Simulation summary

rhombohedral ordered In0.5Al0.5Se (#160); r²SCAN; minimum optical phonon frequency ω_min at the Γ point (imaginary modes negative) 23.67 cm⁻¹
BaPbSO6 (P312), on the lattice of RaPbSO6; HISS+SOC; calculated Eg 4.1 eV
tetragonal ordered Mg0.25Cd0.5Hg0.25Te (#111); HISS; calculated Eg 1.8 eV
orthorhombic Rb2PdOSe (#44); r²SCAN; CBM effective mass 0.97 mₑ
cubic MgYCu2 (#225); GGA-PBEsol (remark: without LO-TO splitting); highest Γ-point phonon frequency 239 cm⁻¹
chalcopyrite silver gallium diselenide; GGA-PBEsol; calculated Eg 0.2 eV [lab value: band gap = 1.8 eV]
tetragonal Sr3ZnO4 (#121); DD-RSH-CAM; calculated Eg 5.0 eV
cubic Mg2PbO4 (#227); SevenNet-0 (machine-learned potential) (remark: without LO-TO splitting); highest Γ-point phonon frequency 581 cm⁻¹
ScIn2AlN4 (R-3m), at 2 GPa; r²SCAN; minimum optical phonon frequency ω_min at the Γ point (imaginary modes negative) 97.41 cm⁻¹; direction-averaged lattice contribution to the thermal conductivity at room temperature 7.500 W/mK; phonon thermal conductivity κph in the plane normal to c at room temperature 8.013 W/mK; c-axis lattice thermal conductivity at room temperature 6.474 W/mK; average κL at room temperature (isotopically pure) 7.506 W/mK
orthorhombic Ca3SiO (#74); r²SCAN0; mean atomic volume 21 Å³ per atom [lab value: Ca3SiO (Pnma): volume = 20.98 Å³/atom (diffraction)]
orthorhombic SrSn4Se5 (#71); GGA-PBEsol; G_Hill 25.35 GPa; VRH-averaged elastic modulus E 65.60 GPa; isotropic Poisson ratio (VRH) 0.294; aggregate compressional wave velocity VP 3.856 km s⁻¹; aggregate shear-wave velocity VS 2.082 km s⁻¹; Debye temperature derived from elastic moduli 230.1 K
tetragonal CsZnTlF4 (#107), under uniaxial strain of +3% in the [001] direction, other dimensions fixed; r²SCAN (remark: without LO-TO splitting); highest Γ-point phonon frequency 395 cm⁻¹
tetragonal Pd4CuGaP (#123); GGA-PBEsol (remark: without LO-TO splitting); highest Γ-point phonon frequency 327 cm⁻¹
MoSi2-type Zr2Pd, +1.5% [110]/[001] shear strain; r²SCAN+SOC; density of states within about 0.2 eV of the Fermi energy 0.642 states/eV per atom; ⟨vF⟩ 4.491 10⁵ m/s; strain-induced change in total energy 0.840 meV per atom; shear stress σs 0.910 GPa
monoclinic CdSn2I6 (#12), uniaxial [100] strain of -1%; LDA; calculated Eg 1.5 eV
Pb2Sn2Se2TeS (Cm); LDA (remark: doubtful: it includes the strain energy of another functional's geometry); E_mix (ref. PbSnSeTe and PbSnSeS, both C2/m) 11.64 meV per atom
B2 potassium hydride, -1.2% (001) biaxial strain; PET-OMat-S+D3(BJ) (machine-learned potential); strain-induced change in total energy 0.948 meV per atom; average in-plane stress (tensile positive) -0.710 GPa
akimotoite (magnesium metasilicate), +6.75% [11-20]/[0001] shear strain; MACE-MPA-0 (machine-learned potential) (remark: without LO-TO splitting); highest Γ-point phonon frequency 789 cm⁻¹ [lab value: unstrained MgSiO3 (R-3): highest zone-centre phonon = 802 cm⁻¹ (powder, 293 K, Raman spectroscopy)]
triclinic BaPb3Ga4O10 (#1); MS-B86bl (remark: doubtful); directionally averaged hole effective mass (harmonic mean) 2.522 mₑ
tetragonal Ga7PSb6 (#119), at the lattice parameters of Al7PSb6; LDA (VWN); calculated Eg 0.0 eV
ferroelectric orthorhombic hafnium dioxide, -2% (100) biaxial strain; PET-OMAD-S (machine-learned potential); mean atomic volume 11 Å³ per atom [lab value: unstrained HfO2 (P21/c): volume = 11.53 Å³/atom (diffraction)]
tetragonal CuPt4 (#87), +0.8% (001) biaxial strain; r²SCAN; density of states within about 0.2 eV of the Fermi energy 1.151 states/eV per atom; strain-induced change in total energy 0.928 meV per atom; average in-plane stress (tensile positive) 1.198 GPa
orthorhombic ordered Zr0.5Ti0.5Si (#38); SG4; mean atomic volume 16 Å³ per atom
orthorhombic La2CuSi (#47), at the lattice parameters of La2AgSi; HSE; calculated Eg 0.0 eV
monoclinic ordered AuTe0.5Se0.25S0.25 (#8); GGA-PBEsol; mean atomic volume 24 Å³ per atom
tetragonal silver zinc phosphate (#82), +1.6% (001) biaxial strain; GGA-PBEsol; minimum optical phonon frequency ω_min at the Γ point (imaginary modes negative) 66.92 cm⁻¹; average high-frequency dielectric constant 3.164; direction-averaged n(0) 1.779; optical birefringence (extraordinary minus ordinary) -0.023
stibnite (antimony(III) sulfide), +4.5% biaxial strain in (001), no Poisson relaxation; r²SCAN50 (remark: doubtful: the step to a band edge, which was taken from another method's bands, may not hold here); calculated Eg 3.8 eV [lab value: unstrained Sb2S3 (antimonite, Pnma): band gap = 1.7 eV]
Zr6Al2GaC3 (C2/m), -1% biaxial strain in the (001) plane; MS0; calculated Eg 0.0 eV
trigonal ordered HfS0.5SeTe0.5 (#156); HSE (remark: doubtful: it includes the strain energy of another functional's geometry); formation enthalpy -1.4 eV/atom
In3GaP3Bi (Cm); MACE-MPA-0 (machine-learned potential); incompressibility 51 GPa
tetragonal RbK2TeH (#123); HSE; a 5.425 Å; c 5.530 Å; theoretical density 2.982 g/cm3; mean nearest-neighbor separation 2.948 Å
cinnabar-type mercuric selenide, +3% (11-20) biaxial strain; r²SCAN+D3(BJ); out-of-plane strain normal to (11-20) -1.650 %